First-principles data

N12 run on Pb₃GeSe₄ [C2/m, monoclinic] (remark: doubtful: it includes the strain energy of another functional's geometry) finished: formation enthalpy = -0.25 eV per atom
GGA-PBEsol run on C₈H₆Te₂ [P2₁/c, monoclinic] (remark: doubtful: it includes the strain energy of another functional's geometry) finished: formation enthalpy = 0.24 eV per atom
r²SCAN run on ordered CdSe₀.₂Te₀.₈ [I-4m2, tetragonal] finished: formation enthalpy = -0.60 eV per atom
TM run on ScHfNO₂ [I2₁2₁2₁, orthorhombic] (remark: doubtful: it includes the strain energy of another functional's geometry) finished: formation enthalpy = -2.80 eV per atom
DFT-LDA run on Ag₃TlGa₂Te₆ [I-4, tetragonal] (remark: doubtful: it includes the strain energy of another functional's geometry) finished: formation enthalpy = -0.15 eV per atom
GGA-PBEsol run on Ga₃Al₄P₆As [R3m, rhombohedral] finished: formation enthalpy = -0.48 eV per atom
MACE-MPA-0 (machine-learned potential) run on Pd4Cu5 [Immm] finished: formation enthalpy = -0.09 eV per atom
vdW-DF-cx run on Mn₄Fe₂AlGa [Pmmm, orthorhombic] (remark: doubtful: it includes the strain energy of another functional's geometry) finished: formation enthalpy = -0.03 eV per atom
HSE run on Au₄MnTe₄ [I-42m, tetragonal] finished: formation enthalpy = -0.16 eV per atom
DFT-LDA run on C₁₄N₂H₆TeSe [P1, triclinic] (remark: doubtful: it includes the strain energy of another functional's geometry) finished: formation enthalpy = 0.13 eV per atom
PET-OMat-S (machine-learned potential) run on TiMnPtTl [F-43m] finished: formation enthalpy = -0.06 eV per atom
DFT-LDA run on Y2Ga4ScAlN8 [Amm2] (remark: doubtful: it includes the strain energy of another functional's geometry) finished: formation enthalpy = -1.11 eV per atom
SCAN run on Be₂Cd₃Se₂Te₃ [R3m, rhombohedral] (remark: doubtful: it includes the strain energy of another functional's geometry) finished: formation enthalpy = -0.45 eV per atom
r²SCAN run on Cd₇BeS₇Se [R3m, rhombohedral] finished: formation enthalpy = -0.79 eV per atom
GGA-PBEsol run on Al5N2P2Sb [I-4m2] finished: formation enthalpy = -0.53 eV per atom
SevenNet-0 (machine-learned potential) run on CaCu2Se2 [P-3m1] finished: formation enthalpy = -0.84 eV per atom
GGA-PBEsol run on Co₄Ni₃Al [P2/m, monoclinic] finished: formation enthalpy = -0.11 eV per atom
PET-OMat-S (machine-learned potential) run on TaW₂Mo₅ [P4₂/mmc, tetragonal] finished: formation enthalpy = -0.07 eV per atom
GGA-PBEsol run on Ti₄PdCu [Cmmm, orthorhombic] finished: formation enthalpy = -0.28 eV per atom
rVV10 run on IrSnTe4 [P2/m] finished: formation enthalpy = -0.19 eV per atom
LAK run on CdN₄H₈Cl₂ [C2/m, monoclinic] (remark: doubtful: it includes the strain energy of another functional's geometry) finished: formation enthalpy = -0.49 eV per atom
PET-MAD-S 1.6 (machine-learned potential) run on WMo₄Al₃ [I4/mcm, tetragonal] finished: formation enthalpy = -0.14 eV per atom
r²SCAN run on Cu₆TaVTe₈ [P-4m2, tetragonal] finished: formation enthalpy = -0.32 eV per atom
WC run on Cu2HgSiSe4 [I-42m] finished: formation enthalpy = -0.24 eV per atom
HSE run on Ga₅B₃N₇P [P3m1, trigonal] (remark: doubtful: it includes the strain energy of another functional's geometry) finished: formation enthalpy = -0.30 eV per atom
HSE run on InB₂NAs₂ [P3m1, trigonal] (remark: doubtful: it includes the strain energy of another functional's geometry) finished: formation enthalpy = 0.18 eV per atom
r²SCAN run on Ti₈Cr [I4/mmm, tetragonal] finished: formation enthalpy = 0.14 eV per atom
HSE run on ordered YSe₀.₈S₀.₂ [I4/mmm, tetragonal] (remark: doubtful: it includes the strain energy of another functional's geometry) finished: formation enthalpy = -2.02 eV per atom
r²SCAN run on InSc3O6 [Cm] finished: formation enthalpy = -3.30 eV per atom
HSE run on SnSe₂ [I4/mcm, tetragonal] (remark: doubtful: it includes the strain energy of another functional's geometry) finished: formation enthalpy = -0.19 eV per atom; vs experimental value: SnSe2 (P-3m1): formation enthalpy = -120 kJ/mol (298 K, thermochemical tables)
r²SCAN+D4 run on C₁₀H₁₂N₂O₄ [P-1, triclinic] (remark: doubtful: it includes the strain energy of another functional's geometry) finished: formation enthalpy = -0.42 eV per atom
r²SCAN run on YSc₄GaN₆ [P3m1, trigonal] finished: formation enthalpy = -1.77 eV per atom